formula; space group; system; experiment; method; remark; result
half-Heusler LuNiBi; -; -; -; DFT (LDA); -; mean atomic volume 20 Å³ per atom
MgZn3S2Se2; Cmm2; -; -; DFT-r2SCAN; -; εs 8
Na2AcLuSe4; P2/m; -; -; DFT-PBEsol; -; B0 37 GPa
Mg2STe; R3m; +4.5% equibiaxial strain in (0001); -; DFT-PBEsol; without LO-TO splitting; top zone-centre optical mode 335 cm-1
WSCl4; P-1; under 2 GPa; "WSCl4 (P-1): a = 6.092 Å (single crystal, single-crystal X-ray diffraction, on the paper's own axes); WSCl4 (P-1) at ambient pressure: density 3.76 g/cm³ (single crystal, X-ray density, X-ray diffraction)"; r2SCAN+D3(BJ); -; "unit cell dimension a 5.840 Å; b lattice parameter 6.638 Å; c-axis length 7.919 Å; density 4.284 g/cm3; mean NN distance 2.226 Å; shortest S nearest-neighbour distance 2.080 Å"
CaAuSi3; I4mm; -; -; rev-vdW-DF2; -; calculated bandgap energy 0.0 eV
NiGe; P213; -; -; vdW-DF-cx; -; minimum optical phonon frequency ω_min at the Γ point (imaginary modes negative) 60.77 cm-1
A15 Mo3Sn; -; -1.6% equibiaxial strain in (110); -; DFT-r2SCAN; -; minimum optical phonon frequency ω_min at the Γ point (imaginary modes negative) 104.8 cm-1